Calculated properties

CsCdAuS2 (Cmme)
functional: PBEsol
calculated Eg^dir: 2.35 eV

Cs2HgSe2 (Pbam)
functional: HSE06, corrected for spin-orbit coupling
calculated Eg^dir: 2.74 eV
measured: band gap = 2.9 eV (powder, diffuse reflectance)

anduoite (RuAs2), single point on the r2SCAN geometry
functional: PBE0
calculated Eg^dir: 2.21 eV

Ca2CuO3 (Immm)
functional: HSE06
calculated Eg^dir: 3.69 eV

cubic GaP
functional: BEEF-vdW
calculated Eg^dir: 1.54 eV
measured: smallest direct gap = 2.9 eV (300 K)

Ba6Al4(B6O13)(B6O14)(BO3)2 (P-1), single point on the r2SCAN geometry
functional: DD-r²SCANH with spin-orbit coupling
calculated Eg^dir: 8.36 eV

Cs2Cd3Te4 (Ibam), on the r2SCAN+rVV10 structure
functional: G0W0 from r²SCAN
calculated Eg^dir: 2.98 eV
measured: band gap = 2.45 eV (single crystal, direct, undoped)

LiLuF4 (I41/a)
functional: HSEsol
calculated Eg^dir: 10.06 eV
measured: band gap = 10.4 eV (scheelite, single crystal)

Pr2Te4O11 (C2/c)
functional: HSEsol
remark: 4f levels left out
calculated Eg^dir: 4.79 eV

alpha-CoI2
functional: r²SCANh
calculated Eg^dir: 2.34 eV

RbCu2VS4 (Ama2)
functional: r²SCAN+rVV10
calculated Eg^dir: 1.39 eV
measured: band gap = 1.45 eV (optical measurement)

LaCuOTe (P4/nmm), single point on the r2SCAN geometry
functional: CAM-B3LYP
calculated Eg^dir: 4.88 eV
measured: band gap = 2.4 eV (powder, optical measurement)

alpha-Li2IrO3 (C2/m)
functional: HSEsol
calculated Eg^dir: 1.21 eV
measured: band gap = 0.34 eV (optical conductivity onset)

monoclinic HfO2, single point on the r2SCAN geometry
functional: HSE06
calculated Eg^dir: 5.76 eV
measured: smallest direct gap = 5.61 eV (monoclinic, powder, 300 K, diffuse reflectance)

K3Ta2AsSe11 (Cc)
functional: MS2
calculated Eg^dir: 1.55 eV

K2Hg3Sn2S8 (Aea2), lattice parameters and atomic positions from r2SCAN+rVV10
functional: PBE0
calculated Eg^dir: 3.58 eV

AgAlTe2 (I-42d), on the r2SCAN+rVV10 structure
functional: QSGW with the vertex
calculated Eg^dir: 2.45 eV
measured: band gap = 2.2 eV (chalcopyrite)

calomel (HgCl), lattice parameters and atomic positions from r2SCAN+rVV10
functional: G0W0 from HSE06
calculated Eg^dir: 4.77 eV

xenotime ErPO4
functional: r²SCAN+D3
remark: 4f levels left out
calculated Eg^dir: 7.01 eV

Th2S3 (Pnma)
functional: B3LYP
calculated Eg^dir: 0.43 eV

wurtzite ZnO
functional: HSE06
calculated Eg^dir: 2.49 eV
measured: band gap = 3.44 eV (0 K, direct)

alpha-BaZn2As2
functional: r²SCAN-L
calculated Eg^dir: 0.51 eV

ZrSiO4 (I41/amd)
functional: HSE06+D3
calculated Eg^dir: 6.91 eV

α-AgGaO2 (R-3m)
functional: AM05
calculated Eg^dir: 1.87 eV
measured: AgGaO2 (Pna21): band gap = 2.2 eV (powder)